First-principles data

[WC] Na3LiAgCl3Br2 (Imm2), (100) surface, 7.9 Å film: electron affinity = 2.73 eV
[HSE06] BaScAlB2O7 (R3) (remark: doubtful: it includes the strain energy of another functional's geometry): energy of mixing from BaAl2B2O7 and BaSc2B2O7 in the R32 structure = 4.966 meV/atom
[PET-OMat-S (machine-learned potential)] CGe3Si4 (R3m), neutral Si vacancy (site 1 of 4), 32-atom cell, chemical potentials of the pure elements: formation energy = 1.85 eV
[HSE06@PBE] monoclinic AlNbO4, (001) slab, film 18.5 angstroms in thickness: calculated band gap = 5.28 eV
[HSE06] alpha-N4Si3, Ge-for-N substitution (site 2 of 4), 1 out of 16: calculated widest gap near the Fermi level = 2.170 eV, calculated gap between filled and empty levels = 0.000 eV [measured: undoped N4Si3 (P31c): optical gap = 5.6 eV (powder, diffuse reflectance edge)]
[PBEsol] Ga2Zr3 (P4/mbm), (100) slab, film 7.3 angstroms in thickness: density of states within about 0.2 eV of the Fermi level = 1.423 states/eV per atom
[r²SCAN] LiS4Ta2 (P-3m1), two-dimensional crystal, 1L nanosheet: density of states within about 0.2 eV of the Fermi level = 0.343 states/eV per atom
[EAM (force field)] AgAu2 (P-3m1), (11-20) slab, film 7.2 angstroms in thickness: surface energy = 1.12 J/m2
[PBEsol] 4H hexagonal Ag, (10-10) slab, film 7.6 angstroms in thickness (remark: doubtful): density of states within about 0.2 eV of the Fermi level = 0.317 states/eV per atom
[PBE] fcc Cu: density of states within about 0.4 eV of the Fermi level = 0.285 states/eV per atom
[r2SCAN+D3(BJ)] InAlO3 (Cm) (remark: doubtful: it includes the strain energy of another functional's geometry): formation energy = -2.50 eV/atom
[LDA] chalcopyrite MgN2Si, neutral Si-on-N antisite, 32-atom cell, chemical potentials of the pure elements (remark: doubtful: it includes the strain energy of another functional's geometry): formation energy = 8.19 eV
[r²SCAN] MoN2Ti (P3m1): density of states within about 0.4 eV of the Fermi level = 0.492 states/eV per atom
[LAK] InSbSeTe2 (R3m): electron effective mass = 0.23 m_e
[PBEsol] B4 MgS: mean electronic relative permittivity = 4.114, long-wavelength refractive index (mean over directions) = 2.028, birefringence (extraordinary less ordinary index) = 0.029 [measured: MgS (B1, Fm-3m): refractive index = 2.271 (at 589 nm); MgS (rock-salt, Fm-3m): electronic permittivity = 5.11]
[PW91] O4RuW (Cmmm), (010) slab, film 6.8 angstroms in thickness: density of states within about 0.2 eV of the Fermi level = 0.617 states/eV per atom
[PBE] CrHfN3Zr (P3m1), Al-for-Cr substitution, 1 out of 6 (remark: doubtful): net spin moment of the cell = 2.609 μB
[LDA] LiMnVO4 (Cmcm) (remark: not the ground state; doubtful: it includes the strain energy of another functional's geometry): formation energy = -2.47 eV/atom
[SCAN] C4Si3W (P3m1): density of states within about 0.4 eV of the Fermi level = 0.179 states/eV per atom
[vdW-DF] Ag2CuSn (Pmn21), (100) surface, 6.9 Å film (remark: doubtful: it includes the strain energy of another functional's geometry): surface energy = 0.51 J/m2
[revPBE] MoSi6W2 (C2/m), (001) slab, film 8.9 angstroms in thickness: density of states within about 0.2 eV of the Fermi level = 0.486 states/eV per atom
[r²SCAN] C (R-3m), two-dimensional crystal, 1L nanosheet: work function = 4.30 eV [measured: C (P63/mmc): work function = 4.8 eV (film, 7 layers, Kelvin probe force microscopy in ultra-high vacuum)]
[HSE06] In2Te5 (I4/m): calculated band gap = 1.47 eV
[r²SCAN] tetragonal HfO2: formation energy = -3.88 eV/atom [measured: HfO2 (phase not stated): formation enthalpy = -271.5 kcal/mol (298 K)]